{"formula": "tetragonal Fe2Rh8Zn2SnPb3", "sg": "I4/mmm, tetragonal", "xc": "HSE06", "remark": "doubtful: the run may have ended in a false, metastable or unconverged electronic or spin state", "DOS within ~0.4 eV of E_F [states/eV per atom]": 0.308, "spin polarisation near the Fermi level [%]": -33.44, "highest spin moment of any atom [Bohr magnetons]": 3.649}
{"formula": "orthorhombic Cu2CdSiTe4", "sg": "Aem2, orthorhombic", "xc": "LDA", "DOS within ~0.4 eV of E_F [states/eV per atom]": 0.261}
{"formula": "RuNiF6", "sg": "R-3", "xc": "MS-PBEl", "net magnetization [μB per atom]": 0.50}
{"formula": "Ca4ZnPb2", "sg": "R-3m", "xc": "PET-MAD-S 1.6 (machine-learned potential)", "compression modulus [GPa]": 32}
{"formula": "trigonal ordered Sn0.375Ge0.3125Si0.3125", "sg": "P3m1, trigonal", "xc": "GFN1-xTB (tight binding)", "V/N [Å³ per atom]": 26.4}
{"formula": "orthorhombic Sr2Sc2Se5", "sg": "Ima2, orthorhombic", "xc": "r2SCAN", "hole effective mass (harmonic mean over directions) [m₀]": 0.426}
{"formula": "cubic LiNbRuGe", "sg": "F-43m, cubic", "xc": "GAM", "average electron effective mass [m₀]": 0.39}
{"formula": "In2Bi3Sb", "sg": "P-6m2", "xc": "PET-MAD-S 1.6 (machine-learned potential)", "V/N [Å³ per atom]": 30.2}
{"formula": "NaAg3HfTe4", "sg": "P-43m", "xc": "TASK", "average electron effective mass [m₀]": 1.27}
{"formula": "HfTiNbPb", "sg": "P4mm", "xc": "N12", "lowest q = 0 optical phonon frequency ν_opt (minus sign if imaginary) [cm⁻¹]": 98.74}
{"formula": "orthorhombic CoB", "sg": "Pnma, orthorhombic", "case": "-0.75% biaxial strain in the (100) plane", "xc": "r2SCAN", "longest B–neighbour distance in the first coordination sphere [Å]": 2.127, "strain along the (100) plane normal [%]": 0.862}
{"formula": "monoclinic Rb2Na2AuBr2Cl", "sg": "P2/m, monoclinic", "xc": "HSE06", "E_f [eV atom⁻¹]": -1.37}
{"formula": "rhombohedral Sc4Ir3", "sg": "R-3m, rhombohedral", "xc": "SOGGA11", "DOS within ~0.2 eV of E_F [states/eV per atom]": 0.631}
{"formula": "hexagonal TaGe", "sg": "P63/mmc, hexagonal", "xc": "MACE-MPA-0 (machine-learned potential)", "remark": "without LO-TO splitting", "ω_max(Γ) [cm⁻¹]": 223}
{"formula": "tetragonal La4BiS7", "sg": "P-4m2, tetragonal", "case": "at 1 GPa", "xc": "HSE06", "calculated band-gap energy [eV]": 0.00}
{"formula": "monoclinic NbV7B8", "sg": "C2, monoclinic", "xc": "HSE06", "calculated band-gap energy [eV]": 0.00}
{"formula": "triclinic C4H10N4O2", "sg": "P-1, triclinic", "case": "at 4 GPa", "xc": "r2SCAN+D3(BJ)", "remark": "doubtful: the cell isn't fully relaxed", "calculated band-gap energy [eV]": 5.34}
{"formula": "orthorhombic InGaO3", "sg": "Cmc21, orthorhombic", "case": "+1% biaxial strain in the (010) plane", "xc": "SevenNet-l3i5+D3(BJ) (machine-learned potential)", "E_strained − E_unstrained [meV atom⁻¹]": 1.861, "⟨σ_∥⟩ (tension positive) [GPa]": 2.323}
{"formula": "LiLuS2", "sg": "R-3m", "case": "-3% biaxial strain in the (0001) plane", "xc": "TM", "average electron effective mass [m₀]": 0.39}
{"formula": "hexagonal TiFeIr6", "sg": "P-6m2, hexagonal", "xc": "r2SCAN", "remark": "not the ground state", "net magnetization [μB per atom]": 0.35}
{"formula": "Hf2TiO", "sg": "Cc", "case": "on the lattice of Hf2ZrO", "xc": "PBEsol", "Debye temperature from elastic constants [K]": 305.3}
{"formula": "TeSe", "sg": "P1", "case": "-0.5% uniaxial strain along [100]", "xc": "HSE06+D3", "longest Se–neighbour distance in the first coordination sphere [Å]": 2.591}
{"formula": "tetragonal Cd3PbS3Se", "sg": "P4/mmm, tetragonal", "xc": "PBEsol", "E_f [eV atom⁻¹]": -0.47}
{"formula": "y-Y2Si2O7", "xc": "TASK", "calculated band-gap energy [eV]": 7.71}
{"formula": "rhombohedral ordered CaNiSi0.75Ge0.25", "sg": "R3, rhombohedral", "case": "+1.5% biaxial strain in the (0001) plane", "xc": "HSE06", "V/N [Å³ per atom]": 19.5}
{"formula": "rhombohedral Cd4Pb3S6Se", "sg": "R3m, rhombohedral", "case": "on the lattice of Cd4Hg3S6Se", "xc": "r2SCAN", "remark": "doubtful", "average electron effective mass [m₀]": 0.32}
{"formula": "hexagonal Mn3Sn", "sg": "P63/mmc, hexagonal", "case": "at 2 GPa", "xc": "HSE12s", "calculated band-gap energy [eV]": 0.00}
{"formula": "hexagonal N", "sg": "P63/mmc, hexagonal", "case": "+2% biaxial strain in the (0001) plane, other dimensions held", "xc": "rev-vdW-DF2", "average electron effective mass [m₀]": 1.89}
{"formula": "Re3S3SeTe2", "sg": "Cm", "xc": "r2SCAN+D3(BJ)", "E_f [eV atom⁻¹]": -0.24}
{"formula": "MgAgGaTe3", "sg": "Cm", "xc": "PBEsol+D3", "remark": "doubtful: it includes the strain energy of another functional's geometry", "E_f [eV atom⁻¹]": -0.37}
{"formula": "monoclinic Tl2S", "sg": "C2/m, monoclinic", "xc": "r2SCAN", "V/N [Å³ per atom]": 30.4, "measured": "Tl2S (R3): volume 28.91 Å³/atom (diffraction)"}
{"formula": "monoclinic C10H4Cl2N4Te4", "sg": "P21/c, monoclinic", "xc": "HSE06+D3", "calculated band-gap energy [eV]": 1.63}